At the PET-OMAD-S (machine-learned potential) level, layered hexagonal MoMgN2 ((10-10) in-plane biaxial strain of +3%) shows an atomic volume of 10.0 Å3/atom. In experiments on unstrained MoMgN2 (P63/mmc), the volume is 9.68 Å³/atom (298 K, diffraction).
According to DFT-r2SCAN, In3Co3Ir3HfLu2 (space group Imm2) (remark: not the ground state) has an E_form of -0.49 eV atom⁻¹.